Simulation summary

- TiNiSi-type MnNiSi: r2SCAN Mn atomic magnetic moment μ(Mn) 3.15 μB, Ni atomic magnetic moment μ(Ni) 0.10 μB, Si atomic magnetic moment μ(Si) -0.11 μB; vs observed: ordered moment = 2.61 μB (for Mn, neutron powder diffraction)
- monoclinic C₁₂H₁₇NS₂ (P2₁): r²SCAN+rVV10 energy above hull (E_hull) 135 meV atom⁻¹, atomization energy per atom 4.54 eV per atom, density 1.38 g/cm3
- tetragonal La₂MnRh₄Ge₃ (P4̄m2): r2SCAN average QTAIM charge of La 1.59 e, average QTAIM charge of Mn 0.64 e, average QTAIM charge of Rh -0.90 e, average QTAIM charge of Ge -0.08 e
- K2NaUTe4 (P2/m): HSE06 calculated band gap 1.0 eV
- tetragonal CaB₂C₂ (P4/mbm): r2SCAN ε1 at 633 nm 2.5, ε″(633 nm) 6.2
- hexagonal BaCu₃Te₃ (P6₃/m): r²SCAN+rVV10 average QTAIM charge of Ba 1.32 e, average QTAIM charge of Cu 0.15 e, average QTAIM charge of Te -0.59 e
- cubic Cu₃Pt₄O₁₂ (Im3̄): r2SCAN DOS at EF with SOC 0.32 per eV per atom, atomization energy per atom with SOC 4.09 eV per atom
- orthorhombic Ni₂CuBi₄ (Cmcm): r²SCAN+rVV10 calculated band gap 0.0 eV
- hexagonal Ho₅Sb₃ (P6₃/mcm): r²SCAN+rVV10 rigidity modulus 43.4 GPa, Young's modulus of elasticity 110 GPa, Poisson's ratio ν 0.26, density 9.35 g/cm3, bulk modulus under hydrostatic loading 75.8 GPa, A^U 0.11
- monoclinic Tc(SO₄)₂ (C2/c): r²SCAN+rVV10 average Bader volume per Tc atom 11.5 Å3, average Bader volume per S atom 3.7 Å3, average Bader volume per O atom 15.4 Å3
- trigonal TlPu₂O₆ (P3̄1m): r2SCAN energy above hull (E_hull) 230 meV atom⁻¹, atomization energy per atom 5.22 eV per atom, density 9.90 g/cm3, heat of formation with spin-orbit effects included -2.417 eV per atom
- triclinic C₁₅H₁₂N₂OS (P1̄): r²SCAN+rVV10 number of electrons in occupied 2p states per N atom 3.4, mean energy of the filled nitrogen 2p states measured from the valence band edge -6.42 eV, number of electrons in occupied 3p states per S atom 4.4, mean energy of the filled sulfur 3p states measured from the valence band edge -1.36 eV
- orthorhombic Y₂ScPtAu₂In₃ (Amm2): r2SCAN imaginary part of the interband dielectric function at 3 eV 13, imaginary part of the interband dielectric function at 5 eV 7.3
- tetragonal SrEuTl₂ (P4/mmm): r2SCAN imaginary part of the interband dielectric function at 3 eV 5.5, imaginary part of the interband dielectric function at 5 eV 4.7
- MgGa12Al6 (R-3m): r2SCAN formation energy from the elements 0.1 eV per atom
- Ti2IrPdCu2Ga2 (P-4m2), 193Ir Mössbauer spectrum: r2SCAN Ir isomer shift δ (vs. Ir metal) 1.06 mm/s
- Ta2NbZn (P21/m): r2SCAN energy width ΔE of the hyperbolic window 0.00 eV, average interband dielectric loss factor ε″ over the 800–2500 nm band 55
- monoclinic Tl₃Ac₂PuSe₆ (C2/m): r²SCAN+rVV10 volume 32 Å³ per atom
- monoclinic Ag₈In₂Ga₃ (P2/m): r2SCAN main component Vzz of the EFG tensor at In -7.51 ×10²¹ V/m², In-site field-gradient asymmetry parameter 0.44, abs(CQ) for In 140 MHz, maximum indium nuclear quadrupole resonance (NQR) frequency 23.0 MHz
- triclinic Sr₂Co₂O₅ (P1): r²SCAN+U hole mass mh at 5 degrees from [110] 4.0 m_e, hole mass mh at 10 degrees from [11̄0] 5.3 m_e, effective mass of holes at 9° to the ab-plane normal 11 m_e
- orthorhombic ordered Mg₀.₄Zn₀.₆ (Cmce): r2SCAN intraband plasma frequency 5.23 eV, square root of the mean-square Fermi velocity 8.93 ×10⁵ m/s, figure of merit ρ0λ 18.2 ×10⁻¹⁶ Ω m², min. plasma freq. 4.19 eV, ħω_p (max) 6.11 eV, ρ × λ (best axis) 14.3 ×10⁻¹⁶ Ω m²
- monoclinic Y₂CuSi₂ (C2/m): r2SCAN worst-axis ρ0λ 46.1 ×10⁻¹⁶ Ω m², transport spin polarisation 25 %
- triclinic C₁₆H₁₂BrNO (P1̄): r²SCAN+rVV10 shifted to the HSE06 gap photon energy hν at the 1 per micron onset of direct absorption 3.77 eV, calculated E_onset − Eg 0.14 eV, photon energy hν at the 10 per micron onset of direct absorption 3.83 eV, α at 589 nm (direct transitions only) 0.00 per μm, maximum theoretical PV efficiency for a 0.5-micrometer-thick absorber (direct absorption only) 0.4 %
- tetragonal Rb₂KSbS₄ (I4̄2m): r²SCAN+rVV10 formation energy from the elements -1.1 eV per atom
- TiMnGa2 (P4/mmm): r2SCAN N(EF) 0.61 per eV per atom
- orthorhombic BaSi₂ (Pnma): r²SCAN shifted to the HSE06 gap calculated E_onset − Eg 0.15 eV, photon energy hν at the 10 per micron onset of direct absorption 1.77 eV, α at 589 nm (direct transitions only) 19 per μm, maximum theoretical PV efficiency for a 0.5-micrometer-thick absorber (direct absorption only) 28.4 %
- rhombohedral Ca₂LaZn₂Ga₂ (R3̄m): r2SCAN volume 26 Å³ per atom
- cubic AmPd₂ (Fd3̄m): r2SCAN Am-6d N(EF) per eV per Am atom 0.28, Am-5f N(EF) per eV per Am atom 1.00, Pd-4d N(EF) per eV per Pd atom 0.30
- rhombohedral ScCr(BO₃)₂ (R3̄): HSE06 calculated smallest direct band-gap energy Eg,dir 4.79 eV
- triclinic C₂₀H₁₂Cl₂N₂ (P1̄): r²SCAN+rVV10 shifted to the HSE06 gap photon energy hν at the 1 per micron onset of direct absorption 3.38 eV, calculated E_onset − Eg 0.11 eV, photon energy hν at the 10 per micron onset of direct absorption 3.45 eV, α at 589 nm (direct transitions only) 0.00 per μm, maximum theoretical PV efficiency for a 0.5-micrometer-thick absorber (direct absorption only) 1.7 %
- cubic ordered Mg₀.₂₅Cd₀.₇₅S (P4̄3m): HSE06 calculated smallest direct band-gap energy Eg,dir 2.70 eV, calculated electronic band gap Eg with SOC included 2.68 eV
- rhombohedral LiAgPb₂Br₆ (R3): r²SCAN+rVV10 density-of-states mass of conduction electrons 6.6 m_e, effective density of states at the conduction band edge at room temperature 4.3e+20 cm⁻³, energy separation to the next conduction band 0.07 eV, mh* 4.6 m_e, valence band DOS mass 13 m_e, effective valence band density of states (300 K) 1.1e+21 cm⁻³